Calculated properties

YGa₆ intermetallic [Pm3̄m, cubic] by PET-OMat-S (machine-learned potential) => ΔEf 0.45 eV per atom
zinc-blende BP [F4̄3m, cubic] by DFT (r2SCAN) => electron effective mass m* 0.30 m₀; vs experiment: electron mass 0.67 m_e (zincblende, 300 K)
T2-MgAl₂C₂, (112̄0)-plane biaxial strain: +1.6%, cell clamped out of plane by DFT-PBEsol => nearest-neighbor distance averaged over all atoms 2.116 Å, shortest C nearest-neighbour distance 2.016 Å, maximum distance from C to its first-shell neighbors 2.216 Å
zinc-blende CdSe, uniaxial strain ε = -0.8% along [001] by PW91 => electron effective mass m* 0.05 m₀; vs experiment: CdSe (F-43m): electron mass 0.119 m_e (film, doped, 10.5 nm, 4.2 K, cyclotron resonance)
Nb2CP [P63/mmc] by DFT (LDA) => DOS within ~0.2 eV of EF 0.322 states/eV per atom
CaF2-type PtAl₂, P = 1.5 GPa by DFT-PBEsol (remark: without LO-TO splitting) => highest Γ-point phonon frequency 304 cm⁻¹
Cu3Au-type ScPt₃, uniaxial strain ε = +1.5% along [001] by DFT-PBEsol (remark: without LO-TO splitting) => highest Γ-point phonon frequency 233 cm⁻¹
zinc-blende ZnS, +6.75% shear deformation between [001] and [110] by HSE06@PBE => theoretical E_gap 3.15 eV; vs experiment: unstrained ZnS (β, F-43m): band gap 3.6 eV (0 K)